According to PET-MAD-S 1.6 (machine-learned potential), ordered AlSb0.6As0.4 in I-4m2, tetragonal (remark: without LO-TO splitting) has an ω_max(Γ) of 358 cm^-1.
According to PET-MAD-S 1.6 (machine-learned potential), Sb2CS in R3m, rhombohedral (remark: without LO-TO splitting) has an ω_max(Γ) of 543 cm^-1.
At the PBE+D3 level, Zn7S5Se2 in I-4m2, tetragonal (remark: without LO-TO splitting) shows an ω_max(Γ) of 336 cm^-1.
At the DFT (r2SCAN) level, Si4GeC3 in P-43m (remark: without LO-TO splitting) shows an ω_max(Γ) of 665 cm^-1.
According to MACE-MPA-0 (machine-learned potential), ordered Ta0.5Nb0.5C in P-6m2, hexagonal (remark: without LO-TO splitting) has an ω_max(Γ) of 479 cm^-1.
According to DFT (PBEsol), strontiofluorite (strontium difluoride) (remark: without LO-TO splitting) has an ω_max(Γ) of 284 cm^-1. Experiment gives SrF2 (Fm-3m) a highest zone-centre phonon of 383 cm⁻¹ (fluorite, 300 K).
At the DFT (r2SCAN) level, 2H-copper aluminum dioxide (under biaxial strain of -1.2% in the (0001) plane) (remark: without LO-TO splitting) shows an ω_max(Γ) of 878 cm^-1. In experiments on unstrained CuAlO2 (delafossite, R-3m), the highest zone-centre phonon is 767 cm⁻¹ (powder, Raman spectroscopy).
According to DFT (PBEsol), In2CS in P3m1 (remark: without LO-TO splitting) has an ω_max(Γ) of 530 cm^-1.